r²SCAN gives CaCe3Se4 (Cmmm) (remark: doubtful) a volume of 27.2 Å3/atom.
GGA-PBEsol gives AuRhCo (P4/nmm) a volume of 13.8 Å3/atom.
MACE-MPA-0 (machine-learned potential) gives Mo₃Ta₂ (C2/m) a volume of 16.7 Å3/atom.
When GaCr (R-3m) is measured, the volume is 13.78 Å³/atom (diffraction). SevenNet-0 (machine-learned potential) gives GaCr (Fd-3m) a volume of 13.6 Å3/atom.
r²SCAN gives Hg₂Sr₃P₄ (C2/m) (+2% isotropic strain within the (010) plane) a volume of 25.6 Å3/atom.
PET-OMat-S (machine-learned potential) gives Sn₂FeBa₃O₉ (P-3m1) a volume of 14.3 Å3/atom.
EAM (force field) gives Co₅Ta₄ (I4/mmm) a volume of 13.4 Å3/atom.
SCAN gives Al₂InScN₄ (P4/mmm) a volume of 10.4 Å3/atom.
HSE06 predicts that BiSnGa (I4mm) (+0.5% isotropic strain within the (100) plane) has a volume of 25.7 Å3/atom.
r2SCANh predicts that SnCdAg₂Se₂Te₂ (C2) has a volume of 30.7 Å3/atom.
PET-OMAD-S (machine-learned potential) predicts that SnY₂Te₄ (P1) (Cm atomic arrangement) has a volume of 33.5 Å3/atom.
HSE06 predicts that Ni₃PtBa₂ (R-3m) has a volume of 18.7 Å3/atom.
SevenNet-0 (machine-learned potential) predicts that PtCo₂W (P4/mmm) has a volume of 13.0 Å3/atom.
r²SCAN predicts that LaSrO₄ (C2/m) (ordering with C2/m symmetry, 54% of pairs unlike) has a volume of 16.1 Å3/atom.
r²SCAN gives Sr2Mo2NO5 (P4/mmm) a volume of 12.5 Å3/atom.
GGA-PBEsol gives CuRu₉Fe₂ (P4/mmm) (+1.5% isotropic strain within the (001) plane) a volume of 12.9 Å3/atom.